Simulation summary

When BN (F-43m) is measured, the volume is 5.91 Å³/atom (diffraction). We ran MACE-MPA-0 (machine-learned potential) on BN in P-6m2 and found that its average volume per atom is 5.8 A^3/atom.

When N1 Zr1 in No. 194 is calculated with PBEsol (remark: without LO-TO splitting), the top zone-centre optical mode is 464 cm⁻¹.

We ran PBEsol on Ga1 In1 O3 in No. 161 and found that its c33 is 236.8 GPa and its c44 is 66.11 GPa.

When Al8 Cu2 Pt1 Rh1 in No. 21 is calculated with PBE, the density is 5.731 g/cc, the mean nearest-neighbour distance is 2.560 Å, the lattice parameter a is 4.988 Å, the b lattice parameter is 8.664 Å, the unit-cell parameter c is 8.595 Å and the average distance from the Rh site to its 10 nearest neighbors is 2.570 Å.

When ordered PbSe0.5Te0.5 in No. 74 is calculated with GFN1-xTB (tight binding), the average volume per atom is 28.1 A^3/atom.

We ran optB86b-vdW on NiGeSe2 in P4mm and found that its theoretical band gap is 0.00 eV.

We ran CHGNet 0.3.0 (machine-learned potential) on L10 PdFe (remark: doubtful: it relaxed to a cell whose proportions differ from the given one's by over 8%; without LO-TO splitting) and found that its top zone-centre optical mode is 149 cm⁻¹.

We ran PBE on H1 In1 O1 in No. 70 (in the InOF lattice) and found that its mean nearest-neighbour distance is 2.111 Å and its average distance from the H site to its 2 nearest neighbors is 2.073 Å.

When Sn5O6 in P21/c (+1.2% uniaxial strain along [001]) is calculated with rev-vdW-DF2, the hole effective mass (harmonic mean over directions) is 0.819 mₑ, the strain energy is 0.433 meV per atom and the tension-positive uniaxial stress is 0.773 GPa.

We ran PBEsol on Cu3 I2 O4 Sr2 in No. 139 and found that its average volume per atom is 19.7 A^3/atom.

We ran PBE on Mg1 O6 Zn5 in No. 8 ((001)-plane biaxial strain: +0.8%) and found that its average volume per atom is 12.5 A^3/atom.

Measurements on unstrained Al4C3 (R-3m) find a volume of 11.42 Å³/atom (diffraction). We ran CHGNet 0.3.0 (machine-learned potential) on rhombohedral Al4C3 ((0001)-plane biaxial strain: -1.5%) and found that its average volume per atom is 11.4 A^3/atom.

When a sheet of Ga1 In3 S1 Se3 (biaxial strain ε_∥ = +1.2%) is calculated with PBE, the electron effective mass m* is 0.18 mₑ.

When Mo1 O6 Tl2 in No. 162 is calculated with PBEsol (remark: doubtful), the mean electronic dielectric constant ε_∞ is 9.773 and the n_∞ (orientational average) is 3.126.

We ran PET-OMAD-S (machine-learned potential) on Hf2 O8 Si1 Sn1 in No. 119 ((110)-plane biaxial strain: -3%) and found that its average volume per atom is 11.6 A^3/atom.

We ran r²SCAN on Al1 Ga5 P6 in No. 21 ((001)-plane biaxial strain: -2.4%) and found that its average volume per atom is 19.7 A^3/atom.

When Al1 B1 N2 in No. 12 is calculated with rVV10, the lattice parameter a is 13.82 Å, the b lattice parameter is 2.770 Å, the unit-cell parameter c is 5.014 Å, the density is 2.377 g/cc, the mean nearest-neighbour distance is 1.541 Å and the conventional unit cell angle β is 106.6 deg.

We ran PBE on Ca2 F1 N1 in No. 164 and found that its lattice parameter a is 3.477 Å, its unit-cell parameter c is 6.162 Å, its density is 2.912 g/cc and its mean nearest-neighbour distance is 2.463 Å.

When Al1 Ga1 Li2 O4 in No. 12 (under biaxial strain of +2% in the (001) plane, other dimensions fixed) is calculated with PBE+D3, the electron effective mass m* is 0.44 mₑ.

When Al5P3As2 in I-4m2 is calculated with PET-OMat-S+D3(BJ) (machine-learned potential), the formation energy from the elements is -0.51 eV/atom.

Experiment gives BaO2 (I4/mmm) a volume of 16.52 Å³/atom (diffraction). We ran r²SCAN on tetragonal BaO2 and found that its average volume per atom is 16.6 A^3/atom.

We ran PET-OMat-S (machine-learned potential) on Heusler MnAu2Al and found that its average volume per atom is 16.2 A^3/atom.

When Co1 Ge2 Mn1 Mo2 in No. 156 is calculated with vdW-DF-cx (remark: doubtful: it includes the strain energy of another functional's geometry), the formation energy from the elements is -0.04 eV/atom.

We ran PBE on Sb3Se4Br in C2/m and found that its theoretical band gap is 0.71 eV.